Calculated properties

- orthorhombic NbO10P2Ta (No. 38): DFT-PBEsol transverse acoustic velocity vT in polycrystalline form 3.039 km s⁻¹, Debye temperature from elastic constants 427.5 K
- Y2Cu2Sn2Se5S (P1): DFT-PBEsol transverse acoustic velocity vT in polycrystalline form 1.980 km s⁻¹, Debye temperature from elastic constants 232.3 K
- B2NP (Pmn21): DFT-PBEsol transverse acoustic velocity vT in polycrystalline form 7.950 km s⁻¹, Debye temperature from elastic constants 1272 K
- monoclinic AgAl3Cu2O6 (No. 12): DFT-r2SCAN transverse acoustic velocity vT in polycrystalline form 3.803 km s⁻¹, Debye temperature from elastic constants 582.8 K
- Sr8SbAs3 (Amm2): MACE-MPA-0 (machine-learned potential) transverse acoustic velocity vT in polycrystalline form 2.082 km s⁻¹, Debye temperature from elastic constants 211.1 K
- monoclinic magnesium titanium trioxide (No. 12): DFT-PBEsol transverse acoustic velocity vT in polycrystalline form 4.043 km s⁻¹, Debye temperature from elastic constants 596.1 K [experiment: MgTiO3 (R-3): Debye temperature = 687 K (from elastic constants, from the density and sound velocities measured by Liebermann); MgTiO3 (ilmenite structure, R-3): transverse speed of sound = 4.49 km/s (polycrystal)]
- trigonal Al4AsB2Sb5 (No. 156): DFT-HSE06 transverse acoustic velocity vT in polycrystalline form 3.034 km s⁻¹, Debye temperature from elastic constants 345.3 K
- tetragonal Ba2OSnSr (No. 123): DFT-PBEsol transverse acoustic velocity vT in polycrystalline form 2.321 km s⁻¹, Debye temperature from elastic constants 246.6 K
- SnSi5C2 (Amm2): DFT-HSE06 transverse acoustic velocity vT in polycrystalline form 3.534 km s⁻¹, Debye temperature from elastic constants 470.6 K
- orthorhombic CdMgTe4Zn2 (No. 38): DFT-PBEsol transverse acoustic velocity vT in polycrystalline form 1.804 km s⁻¹, Debye temperature from elastic constants 192.2 K
- orthorhombic MoPtRhW (No. 47): DFT-HSE06 transverse acoustic velocity vT in polycrystalline form 3.327 km s⁻¹, Debye temperature from elastic constants 450.0 K
- triclinic Br5ClInSr2Tl (No. 1): DFT-PBEsol transverse acoustic velocity vT in polycrystalline form 1.083 km s⁻¹, Debye temperature from elastic constants 109.5 K
- orthorhombic Cd2MgSe4Zn (No. 38): DFT-PBEsol transverse acoustic velocity vT in polycrystalline form 1.870 km s⁻¹, Debye temperature from elastic constants 211.1 K
- monoclinic Ge3Hf4Nb2SiTa2 (No. 5): PET-OMat-S (machine-learned potential) transverse acoustic velocity vT in polycrystalline form 2.513 km s⁻¹, Debye temperature from elastic constants 317.0 K
- orthorhombic Cl3Na2Tl (No. 71): DFT-PBEsol transverse acoustic velocity vT in polycrystalline form 1.652 km s⁻¹, Debye temperature from elastic constants 186.3 K
- monoclinic Br3IK2 (No. 12): PET-OMAD-S (machine-learned potential) transverse acoustic velocity vT in polycrystalline form 0.858 km s⁻¹, Debye temperature from elastic constants 84.41 K